First-principles data

Formula, Symmetry, System, Functional, V/N [Å^3/atom], expt.
MnWP, Pnma, -, r²SCAN, 13, -
RuCrLa₂O₆, P2₁/c, -, r²SCAN, 12, -
InMgLa, P6₃/mmc, non-spin-polarized, r²SCAN, 29, -
Bi₁₁Sb, Cm, -, r2SCAN+D4, 36, -
NaBa2ReO6, R-3, -, PBE, 15, NaBa2ReO6 (Fm-3m): volume = 14.18 Å³/atom (diffraction)
K2RuNbO6, Imma, -, r²SCAN, 14, -
Ir3PtSi4, Pm, -, r²SCAN, 14, -
Mn₃Na₅F₁₂, P1̄, -, r2SCAN+U, 13, -
GePH2, I41, -, r²SCAN, 20, -
Ni₁₂LiB₆, R3̄m, -, r²SCAN, 10, -
CoFeMn₄Ge₄, Pmm2, -, r²SCAN, 14, -
PbPtBr6, P42/m, -, r²SCAN, 32, -
LiCuSe, P63/mmc, -, HSE06+D3, 15, -
P4S5I2, P1, -, r2SCAN+D4, 30, -
Mo₄NaS₈, R3m, -, r²SCAN, 21, -
AgSbTe₂, I4̄2d, -, r2SCAN+rVV10, 36, "AgSbTe2 (P4/mmm): volume = 27.91 Å³/atom (293 K, diffraction)"
RuOCl₂F, C2/m, -, r2SCAN+rVV10, 18, -
Fe₂O₃, R3̄, -, r2SCAN+U, 11, Fe2O3 (R-3c): volume = 10.06 Å³/atom (diffraction)
Mn₃Sb₂, Ibam, -, r²SCAN, 21, -
ordered K₀.₅Na₀.₅BeF₃, C2/c, -, r²SCAN, 12, -
La2PtH3O2, C2/m, -, r²SCAN, 14, -
MnAg₂Te₃, Imm2, -, r²SCAN, 31, -
Rb2Ca2O3(O2)5, Pm, -, PBE, 16, -
Zr₄SiBi₂, I4/mcm, -, PBE, 23, -